Q: What does PBE give for CSi5 (space group I-4m2) (remark: doubtful)?
A: The near-Fermi-level density of states (DOS, window half-width ≈ 0.2 eV) is 0.051 states/eV per atom.

Task: estimate the revPBE result for TaWMo (space group I4mm).
Answer: near-Fermi-level density of states (DOS, window half-width ≈ 0.2 eV) 0.377 states/eV per atom and Fermi velocity averaged over the Fermi surface 8.221 10⁵ m/s

Q: What does PBEsol give for WVC2 (space group P-6m2)?
A: The near-Fermi-level density of states (DOS, window half-width ≈ 0.2 eV) is 0.662 states/eV per atom, the Fermi velocity averaged over the Fermi surface is 2.708 10⁵ m/s, the VRH shear modulus G is 209.5 GPa, the polycrystalline Young's modulus (Hill) is 523.7 GPa, the c11 is 600.4 GPa and the c12 is 219.0 GPa.

Q: What does optB88-vdW give for rock salt SnAs (space group #225) (under an applied pressure of 4.5 GPa)?
A: The near-Fermi-level density of states (DOS, window half-width ≈ 0.2 eV) is 0.327 states/eV per atom and the Fermi velocity averaged over the Fermi surface is 14.47 10⁵ m/s.

Q: What does r2SCAN give for L21 TiCu2Al (under an applied pressure of 16 GPa)?
A: The near-Fermi-level density of states (DOS, window half-width ≈ 0.2 eV) is 0.374 states/eV per atom and the Fermi velocity averaged over the Fermi surface is 5.500 10⁵ m/s.

Task: estimate the PBE result for Cu3Au-type PdCu3.
Answer: near-Fermi-level density of states (DOS, window half-width ≈ 0.2 eV) 0.374 states/eV per atom

Q: What does PW91 give for rock salt NbC (+1.5% uniaxial deformation along [001])?
A: The near-Fermi-level density of states (DOS, window half-width ≈ 0.2 eV) is 0.368 states/eV per atom and the Fermi velocity averaged over the Fermi surface is 8.044 10⁵ m/s.

Task: estimate the revPBE result for LaZn (space group Pm-3m) (-1% biaxial strain in the (110) plane).
Answer: near-Fermi-level density of states (DOS, window half-width ≈ 0.2 eV) 1.032 states/eV per atom, Fermi velocity averaged over the Fermi surface 4.069 10⁵ m/s, E(ε) − E(0) 1.096 meV per atom and average in-plane stress (tensile positive) -0.791 GPa

Task: estimate the PBE result for ε-HfH2 ((001) biaxial strain, ε = +0.8%).
Answer: near-Fermi-level density of states (DOS, window half-width ≈ 0.2 eV) 0.156 states/eV per atom and Fermi velocity averaged over the Fermi surface 5.328 10⁵ m/s

Q: What does LDA give for YC2 (space group P6/mmm) (on the lattice of YB2)?
A: The near-Fermi-level density of states (DOS, window half-width ≈ 0.2 eV) is 0.465 states/eV per atom.

Q: What does PBEsol give for hexagonal close-packed La ((10-10) biaxial strain, ε = -2.25%)?
A: The near-Fermi-level density of states (DOS, window half-width ≈ 0.2 eV) is 1.733 states/eV per atom, the Drude plasma energy ħω_p averaged over directions is 5.438 eV, the ρ0λ averaged over transport directions is 8.091 10⁻¹⁶ Ω m², the E(ε) − E(0) is 7.191 meV per atom and the average in-plane stress (tensile positive) is -1.472 GPa.

Q: What does RPBE give for La3ScN (space group Pm-3m)?
A: The near-Fermi-level density of states (DOS, window half-width ≈ 0.2 eV) is 1.186 states/eV per atom.

Q: What does PBE give for Pt2Ga3 (space group #164) (using the Ni2Ga3 cell parameters)?
A: The near-Fermi-level density of states (DOS, window half-width ≈ 0.2 eV) is 0.195 states/eV per atom.

Q: What does PBE give for B2 ScPt (space group #221)?
A: The near-Fermi-level density of states (DOS, window half-width ≈ 0.2 eV) is 0.607 states/eV per atom and the Fermi velocity averaged over the Fermi surface is 7.258 10⁵ m/s.

Task: estimate the PBEsol result for CsCl-type RuSi (remark: doubtful).
Answer: near-Fermi-level density of states (DOS, window half-width ≈ 0.2 eV) 0.126 states/eV per atom

Q: What does PBE give for rock salt HfC (space group #225) (+3% uniaxial deformation along [001])?
A: The near-Fermi-level density of states (DOS, window half-width ≈ 0.2 eV) is 0.143 states/eV per atom, the Drude plasma energy ħω_p averaged over directions is 3.534 eV, the ab-plane unscreened plasma frequency is 3.520 eV, the Drude ħω_p (c-axis component) is 3.560 eV, the ρ0λ averaged over transport directions is 27.87 10⁻¹⁶ Ω m² and the ρλ figure of merit for basal-plane transport is 28.48 10⁻¹⁶ Ω m².

Task: estimate the LDA result for B2 TiTc.
Answer: near-Fermi-level density of states (DOS, window half-width ≈ 0.2 eV) 0.790 states/eV per atom, Fermi velocity averaged over the Fermi surface 6.303 10⁵ m/s, VRH shear modulus G 87.18 GPa, polycrystalline Young's modulus (Hill) 232.8 GPa, c11 405.1 GPa and c12 150.6 GPa

Task: estimate the PBE result for VTiSi4 (space group #22) (using the HfTiSi4 cell parameters).
Answer: near-Fermi-level density of states (DOS, window half-width ≈ 0.2 eV) 0.388 states/eV per atom

Q: What does PBE give for Hf2WCN2 (space group #156)?
A: The near-Fermi-level density of states (DOS, window half-width ≈ 0.2 eV) is 0.521 states/eV per atom.

Task: estimate the PBE result for MoAl2 (space group #123).
Answer: near-Fermi-level density of states (DOS, window half-width ≈ 0.2 eV) 0.491 states/eV per atom and Fermi velocity averaged over the Fermi surface 4.269 10⁵ m/s

Task: estimate the PBE result for YAu (space group Pm-3m) (on the lattice of LuAu).
Answer: near-Fermi-level density of states (DOS, window half-width ≈ 0.2 eV) 0.625 states/eV per atom and Fermi velocity averaged over the Fermi surface 6.059 10⁵ m/s

Q: What does PBE give for W (space group Im-3m) (-1% biaxial strain in the (111) plane)?
A: The near-Fermi-level density of states (DOS, window half-width ≈ 0.2 eV) is 0.454 states/eV per atom, the Fermi velocity averaged over the Fermi surface is 8.311 10⁵ m/s, the Drude plasma energy ħω_p averaged over directions is 7.900 eV, the ab-plane unscreened plasma frequency is 7.900 eV, the Drude ħω_p (c-axis component) is 7.901 eV and the ρ0λ averaged over transport directions is 7.728 10⁻¹⁶ Ω m².
As measured, W (Im-3m) has a product of resistivity and mean free path of 10.1 10⁻¹⁶ Ω m² (film, by Fuchs' model, Fuchs-Sondheimer fit of resistivity against thickness). As measured, unstrained W (Im-3m) has a plasma energy of 7 eV (infrared surface-wave interferometry), a plasma energy of 6.41 eV (Drude fit by eye to infrared optical constants) and a plasma energy of 6.2 eV (295 K, Drude fit).

Q: What does PBE give for TaNbN2 (space group #187) (remark: doubtful)?
A: The near-Fermi-level density of states (DOS, window half-width ≈ 0.2 eV) is 0.074 states/eV per atom.

Q: What does PBE give for VP (space group #194)?
A: The near-Fermi-level density of states (DOS, window half-width ≈ 0.2 eV) is 1.013 states/eV per atom.

Task: estimate the PW91 result for β-LiAl (-3% uniaxial deformation along [111]).
Answer: near-Fermi-level density of states (DOS, window half-width ≈ 0.2 eV) 0.168 states/eV per atom, Fermi velocity averaged over the Fermi surface 5.666 10⁵ m/s, Drude plasma energy ħω_p averaged over directions 3.094 eV, Drude ħω_p (c-axis component) 2.482 eV, ρ0λ averaged over transport directions 33.38 10⁻¹⁶ Ω m² and ρλ figure of merit for basal-plane transport 27.59 10⁻¹⁶ Ω m²

Q: What does r2SCAN give for NiAgCu2 (space group #139) (remark: doubtful)?
A: The near-Fermi-level density of states (DOS, window half-width ≈ 0.2 eV) is 0.410 states/eV per atom.

Q: What does AM05 give for VAl3 (space group #139) (using the AgAl3 cell parameters) (remark: doubtful)?
A: The near-Fermi-level density of states (DOS, window half-width ≈ 0.2 eV) is 0.317 states/eV per atom.

Task: estimate the LDA result for HfC2 (space group #191) (using the HfB2 cell parameters).
Answer: near-Fermi-level density of states (DOS, window half-width ≈ 0.2 eV) 0.302 states/eV per atom and Fermi velocity averaged over the Fermi surface 8.069 10⁵ m/s

Task: estimate the vdW-DF2 result for Au (space group Fm-3m).
Answer: near-Fermi-level density of states (DOS, window half-width ≈ 0.2 eV) 0.299 states/eV per atom, Fermi velocity averaged over the Fermi surface 13.47 10⁵ m/s, VRH shear modulus G 13.04 GPa, polycrystalline Young's modulus (Hill) 37.67 GPa, c11 120.2 GPa and c12 111.2 GPa
As measured, Au (Fm-3m) has a shear modulus of 29 GPa, a Young's modulus of 79 GPa (fcc), a C11 of 191 GPa (cubic, single crystal, 298 K, adiabatic) and a C12 of 157 GPa (fcc, single crystal, 298 K).

Q: What does PBE give for Mo3Ag (space group #123)?
A: The near-Fermi-level density of states (DOS, window half-width ≈ 0.2 eV) is 0.784 states/eV per atom and the Fermi velocity averaged over the Fermi surface is 5.469 10⁵ m/s.

Q: What does WC give for MoGe (space group #187)?
A: The near-Fermi-level density of states (DOS, window half-width ≈ 0.2 eV) is 0.377 states/eV per atom and the Fermi velocity averaged over the Fermi surface is 4.203 10⁵ m/s.

Q: What does PBEsol give for fcc Ir?
A: The near-Fermi-level density of states (DOS, window half-width ≈ 0.2 eV) is 0.894 states/eV per atom, the Fermi velocity averaged over the Fermi surface is 8.023 10⁵ m/s, the VRH shear modulus G is 244.5 GPa, the polycrystalline Young's modulus (Hill) is 606.3 GPa, the c11 is 648.3 GPa and the c12 is 258.1 GPa.
In experiments on it, the shear modulus is 210 GPa (fcc), the Young's modulus is 530 GPa (fcc, 298 K, annealed), the C11 is 600 GPa (fcc, 298 K, adiabatic) and the C12 is 242 GPa (single crystal, 300 K).